DFT results

Formula & Symmetry & Case & Method & Calculated band gap E$_g$ [eV] & experiment \\
\hline
Pb$_3$Cl$_4$Br$_2$ & No. 164 & - & HSEsol & 3.8 & - \\
YGa & No. 63 & uniaxially strained by -1% along [100] & BEEF-vdW & 0.0 & - \\
Zr$_3$Co$_4$Ge$_2$Si$_2$ & No. 71 & - & r2SCAN & 0.0 & - \\
Mo$_4$Zr & No. 87 & using the Ta$_4$Zr cell parameters & PBEsol & 0.0 & - \\
Co$_2$Ni$_2$PtAl$_5$ & No. 10 & - & r2SCAN & 0.0 & - \\
YBr$_3$ & No. 176 & using the CeBr$_3$ cell parameters & PBEsol & 3.2 & - \\
Mg$_6$RuS$_6$O$_2$ & No. 139 & - & TM & 0.5 & - \\
Al$_2$TiO$_5$ & No. 58 & at 5 GPa & HSE06 & 5.6 & - \\
TaRuCo2 & P4/mmm & +2.4% uniaxial strain along [100] & r2SCAN & 0.0 & - \\
Ba$_3$CaAg$_4$Se$_2$Te$_2$F$_4$ & No. 107 & (001)-plane biaxial strain: +1.6% & r2SCAN0 & 2.9 & - \\
Ti$_6$TeS & No. 6 & - & r2SCAN & 0.0 & - \\
WRhPd$_6$ & No. 123 & - & HSE12 & 0.0 & - \\
post-perovskite MgGeO3 & Cmcm & at 2 GPa & HSE06 & 4.9 & MgGeO3 (Pbca) at ambient pressure: optical gap = 5.68 eV (polycrystal, 295 K, diffuse reflectance) \\
K2CdSnCl6 & R3 & on the lattice of K2CdSnBr6 & DD-RSH-CAM & 4.6 & - \\
MnFe$_3$PtCo & No. 25 & using the MnFe$_3$PtPd cell parameters & HSE06 & 0.0 & - \\
La4SnPbO10 & P2/m & +3% uniaxial strain along [010] & PBEsol & 1.1 & - \\
Nb$_2$Co$_5$NiAl$_4$ & No. 139 & - & r2SCAN+rVV10 & 0.0 & - \\
WReSeS3 & - & sheet & LDA & 0.0 & - \\
Os$_2$Au$_5$Si & No. 55 & using the Fe$_2$Au$_5$Si cell parameters & r2SCAN & 0.0 & - \\
W$_6$CoPtNi$_4$ & No. 38 & - & LDA & 0.0 & - \\
CsKInBi & No. 160 & at 2 GPa & BLYP & 0.5 & - \\
K$_2$Li$_2$CuPdS$_4$ & No. 8 & - & PBEsol+DMFT & 0.0 & - \\
Ba2SrHf3O9 & P4/mmm & at 6 GPa & WC & 3.7 & - \\
CsScTe2 & P63/mmc & - & HSE06 & 1.6 & - \\
cubic Laves phase ZrCo$_2$ & - & (001)-plane biaxial strain: +1.5% & LDA & 0.0 & - \\
Cu$_2$In$_2$SnSb & No. 160 & - & TM & 0.0 & - \\
Pb$_4$SnSe$_2$Te$_3$ & No. 166 & (0001)-plane biaxial strain: +2.25% & r2SCAN & 0.4 & - \\
NbW2MoS8 & P3m1 & - & HSE06 & 0.0 & - \\
C$_{20}$H$_{28}$Br$_2$O$_4$ & No. 14 & - & optB88-vdW & 3.8 & - \\
C$_5$H$_4$N$_2$O$_2$ & No. 11 & - & HSE06+D3(BJ) & 4.4 & - \\
Ni3Pd & I4/mmm & no spin & OFR2 & 0.0 & - \\
Zr$_3$Rh$_2$PdAl$_3$ & No. 189 & - & HSE06 & 0.0 & - \\